First-principles data

When ClOPu (No. 129) is calculated with r2SCAN+U, the ΔE_hull is 0.0 meV per atom and the density ρ is 8.84 g/cm³. As measured, it has a density of 8.81 g/cm³ (tetragonal, 293 K). We ran DFT (r2SCAN) on AuCuGe2Y2 (No. 156) and found that its volume-normalized absorption cross section of a small nanosphere in water (400–700 nm) is 14 μm²/μm³ and its volume-normalized absorption cross section of a small nanosphere in water (700–1350 nm) is 1.7 μm²/μm³. When As2BaO10V2 (No. 9) is calculated with r2SCAN+U, the DOS effective mass md* of the conduction band is 6.3 mₑ, the conduction-band effective DOS at 300 K is 4e+20 per cm³, the CB1–CB2 separation within the CBM spin channel is 0.00 eV, the effective hole mass for density of states calculations is 20 mₑ, the effective density of states in the valence band at 300 K is 2.3e+21 per cm³ and the separation of the two highest valence bands in the VBM spin channel is 0.05 eV. When Rb2TlZn2F7 (I4/mmm) is calculated with DFT (r2SCAN), the electron effective mass is 0.60 mₑ. We ran DFT (r2SCAN) on CaN3W (No. 12) and found that its valence-band hole effective mass at an angle of 2° to a is 0.94 mₑ, its hole eff. mass (b direction) is 4.0 mₑ and its mh at 2° to the (001) plane normal is 13 mₑ. We ran r2SCAN+rVV10 on BaKNbSe4 (No. 11) and found that its barycentre of the filled part of the Se 4p band referenced to the valence band edge Ev is -1.61 eV. We ran DFT (r2SCAN) on PdPtSr5 (No. 11) and found that its 4d-projected local density of states at the Fermi level per eV per strontium atom is 0.50, its 4d-projected local density of states at the Fermi level per eV per palladium atom is 0.063 and its 5d-projected local density of states at the Fermi level per eV per platinum atom is 0.066. We ran DFT (r2SCAN) on Mo4Ta5 (No. 164) and found that its bulk modulus B0 is 233 GPa. We ran hybrid DFT (HSE06) on LiIrAg2H6 (P-3m1) and found that its theoretical band gap Eg is 2.48 eV. We ran DFT (r2SCAN) on BrEuHO (No. 12) and found that its ⟨q_Bader⟩(Eu) is 1.59 e, its ⟨q_Bader⟩(O) is -1.34 e, its ⟨q_Bader⟩(H) is 0.56 e and its ⟨q_Bader⟩(Br) is -0.81 e. When Sb2Se2S (R3m) is calculated with hybrid DFT (HSE06), the theoretical smallest direct band-gap energy Eg,dir is 0.69 eV, the theoretical band gap including spin-orbit coupling is 0.55 eV and the theoretical direct band gap with SOC is 0.55 eV. When Sb2Se2S (alloy, Pnma) is measured, the band gap is 1.25 eV (nanostructure, optical absorption). When Au4Sr2Zn5 (No. 69) is calculated with DFT (r2SCAN), the Re εr at 633 nm wavelength is -9.4 and the imaginary permittivity ε″ at 633 nm is 13.